Computed values

Formula, Symmetry, Case, Functional, Remark, Result, measured
ZnHg2Cd2Se5, Cm, -, revPBE0, -, volume 28 Å3/atom, -
LaSO, I4/mmm, -, SCAN, -, calculated bandgap energy 2.3 eV, "LaSO (Cmce): optical gap 2.56 eV (the onset of absorption within the sulphur pairs, at an unstated temperature, by diffuse reflectance, on a powder)"
Hf2NaN3, P-3m1, "(0001) biaxial strain, ε = -0.5%", DFT-r2SCAN, without LO-TO splitting, highest optical phonon frequency at Γ 657 cm⁻¹, -
Ga2STe2, I41md, -, DFT-PBEsol, doubtful, static k value 10, -
PtNi3Co2Fe2, Fmmm, -, PBEsol+DMFT, -, calculated bandgap energy 0.0 eV, -
Al8Sc3Ba, P3m1, -, SCAN, -, average DOS within approximately ±0.4 eV of the Fermi level 0.555 states/eV per atom, -
LiAu3Y4, P4/mmm, "ε_biax = +2.4% in the (001) plane, all other strains zero", vdW-DF-C09, -, average DOS within approximately ±0.2 eV of the Fermi level 0.695 states/eV per atom; strain energy 14.06 meV/atom; half-trace of the in-plane stress tensor (compression negative) 3.904 GPa, -
L10 IrNb, -, "ε_[100] = -1%, uniaxial", SCAN, -, average DOS within approximately ±0.2 eV of the Fermi level 0.769 states/eV per atom; average electron speed at the Fermi level 6.402 10⁵ m/s, -
Zn5HgS4Se2, P3m1, -, DFT-r2SCAN, -, me* 0.16 m₀, -
ZnCu2I4, P-42m, -, DFT-PBEsol, -, mh* (harmonic average over directions) 0.537 m₀; Hill shear modulus 13.73 GPa; isotropic Young's modulus in the Voigt–Reuss–Hill (VRH) scheme 35.39 GPa; elastic modulus C11 39.29 GPa; elastic modulus C12 21.54 GPa, -
Ru3Sc2Ta, P4/mmm, using the TaTi2Ru3 cell parameters, DFT-PBEsol, without LO-TO splitting, highest optical phonon frequency at Γ 360 cm⁻¹, -
V3PdN, Pm-3m, -, DFT-PBEsol, -, ΔHf -0.7 eV/atom, -
ZnNi2V, P4/mmm, -, SCAN, doubtful: it includes the strain energy of another functional's geometry, ΔHf -0.2 eV/atom, -
Ga3AlAsSb3, Pmm2, -, DFT-PBEsol, -, ΔHf -0.2 eV/atom, -
AuBaSi2Ge, I4mm, -, DFT-HSE06, -, min. optical phonon freq. at Γ (imag. as negative) 91.85 cm⁻¹, -
SrAlZn2Si2, P-3m1, -, DFT-r2SCAN, -, ΔHf -0.1 eV/atom, -